3R-niobium diselenide, 2D sheet, 1L
functional: PBE+D3(BJ)
work function Φ: 5.5 eV
expt.: NbSe2 (P63/mmc): work function = 5.9 eV

FeB-type lanthanum monosilicide, (001) surface, thickness t = 8.9 Å
functional: PBE+D3
work function Φ: 3.2 eV

bcc gold
functional: DFT (PBEsol)
a: 3.243 Å
mass per unit volume: 19.17 g/cm3
mean nearest-neighbour (NN) spacing: 2.809 Å
minimum interatomic distance: 2.809 Å
expt.: Au (fcc, Fm-3m): density = 19.32 g/cm³ (273 K)

Na3SbS4 in I-43m
functional: PBE0
theoretical E_gap: 3.7 eV

WMoS3Te, sheet
functional: HSE06@PBE
remark: doubtful
ionization potential: 6.1 eV

rhombohedral ScVNO in R3m
functional: DFT (PBEsol)
remark: doubtful
a: 3.008 Å
c: 14.85 Å
mass per unit volume: 5.387 g/cm3
mean nearest-neighbour (NN) spacing: 2.091 Å
minimum interatomic distance: 2.023 Å

tetragonal titanium mononitride in I4/mmm, biaxially strained by +3.6% in the (001) plane
functional: DFT (PBE)
density of states within about 0.4 eV of the Fermi energy: 0.467 states/eV per atom

AlInGa2P4 in I-42m, Cd substituting for In, 1 in 4
functional: DFT (PBEsol)
a: 5.525 Å
c: 11.18 Å
average bond length at the dopant site (4 nearest neighbors): 2.519 Å
relative change in mean atomic volume: -0.296 %

orthorhombic disilicon dinitride oxide in Cmc2_1, (010) surface, thickness t = 5.5 Å
functional: DFT (PBEsol)
ionization potential: 6.4 eV

trigonal Mo4SSe7 in P3m1, neutral Mo self-interstitial, 36 atoms per supercell
functional: r2SCAN+rVV10
maximum atomic displacement in the host lattice: 0.285 Å

monoclinic LuAl3O6 in Cm
functional: DFT (PBE)
atomic volume: 11 Å³ per atom

orthorhombic Li2AlGaO4 in C222_1
functional: DFT (PBEsol)
hole effective mass m_h* harmonically averaged over directions: 2.671 m0
LiAlO2–LiGaO2 mixing energy (P41212 endmembers as reference): 4.181 meV/atom